We ran r2SCAN+D3(BJ)-ATM on Mg$_2$TeO$_5$ (space group Cmcm, No. 63) and found that its mean electron effective mass is 0.47 m_e. When Sr$_4$MnCuO$_6$ (space group C2/m, No. 12) is calculated with PBEsol, the computed band gap is 0.00 eV. We ran TM on Mg$_6$SnS$_8$ (space group Fm-3m, No. 225) and found that its mean electron effective mass is 0.33 m_e. We ran r2SCAN+SOC on ScCdNi$_4$ (space group F-43m, No. 216) (uniaxial strain ε = +2% along [001]) and found that its volume is 13.3 Å³/atom. When Ra2LaSbO6 (space group R-3) is calculated with PET-MAD-S 1.6 (machine-learned potential), the lowest optical phonon at the zone centre (negative if imaginary) is 29.76 cm⁻¹. We ran PET-MAD-S 1.6 (machine-learned potential) on NaAg2AlF6 (space group Fm-3m) and found that its longitudinal speed of sound in a polycrystal is 4.525 km/s, its transverse speed of sound in a polycrystal is 2.274 km/s and its elastic Debye temperature is 329.1 K. We ran HSE06 on CdAuSn (space group F-43m, No. 216) (cell parameters taken from AgAuSn) and found that its computed band gap is 0.00 eV. When La$_2$AuCu (space group P4/mmm, No. 123) is calculated with GAM, the density of states within about 0.2 eV of the Fermi level is 1.262 states/eV per atom and the mean Fermi velocity is 2.955 10⁵ m/s. When tetragonal palladous oxide (space group P4$_2$/mmc, No. 131) (+3% strain along the [001] axis, no transverse cell relaxation) is calculated with r²SCAN, the energy relative to the unstrained cell is 11.77 meV/atom and the uniaxial stress, positive in tension is 10.12 GPa. When BeCdO2 (space group I-42d) is calculated with PBEsol+D3(BJ)-ATM, the static dielectric constant is 11.8. We ran PBEsol on Ba$_4$Hf$_3$O$_{10}$ (space group I4/mmm, No. 139) and found that its computed smallest direct gap is 3.604 eV. We ran revM11 on Na2BaSnBr6 (space group R3) and found that its computed smallest direct gap is 8.630 eV. We ran HSEsol on HfTaPt$_{10}$ (space group C2/m, No. 12) (biaxially strained by -3% in the (001) plane) and found that its volume is 14.9 Å³/atom. We ran optB86b-vdW on RuCu$_3$ (space group Pmmm, No. 47) and found that its computed band gap is 0.00 eV. When W2TiSiC4 (space group P3m1) (+1% biaxial strain in the (0001) plane) is calculated with r²SCAN, the strain normal to the (0001) plane is -0.920 %. We ran HSE06 on Ag$_2$Ga$_2$GeO$_6$ (space group C2/m, No. 12) (external pressure of 9 GPa) (remark: without LO-TO splitting) and found that its highest zone-center phonon frequency is 681 cm-1. When BaAs2InS4 (space group I222) is calculated with mBEEF, the density of states within about 0.2 eV of the Fermi level is 0.212 states/eV per atom. When AgTlTe (space group Cmcm) is calculated with PBEsol, the volume is 26.5 Å³/atom. Experiment gives AgTlTe (Pnma) a volume of 27.44 Å³/atom (diffraction). We ran HSE06 on LuPtP (space group P-6m2) and found that its formation energy is -1.48 eV/atom. When MoTa$_2$W$_3$ (space group Cmm2, No. 35) is calculated with optB88-vdW, the density of states within about 0.2 eV of the Fermi level is 0.531 states/eV per atom. We ran PBEsol on YScF$_6$ (space group Fm-3m, No. 225) (remark: without LO-TO splitting) and found that its highest zone-center phonon frequency is 611 cm-1. We ran r²SCAN on Al$_4$PBiSb$_2$ (space group P-4m2, No. 115) and found that its lowest optical phonon at the zone centre (negative if imaginary) is 48.31 cm⁻¹. We ran HSE06 on YRu$_2$P$_2$ (space group Fmmm, No. 69) and found that its volume is 15.3 Å³/atom. When NbW (space group Pm-3m, No. 221) is calculated with rMS-RPBEl, the density of states within about 0.2 eV of the Fermi level is 0.614 states/eV per atom, the mean Fermi velocity is 7.950 10⁵ m/s and the energy relative to the Cmmm structure is 4.48 meV/atom.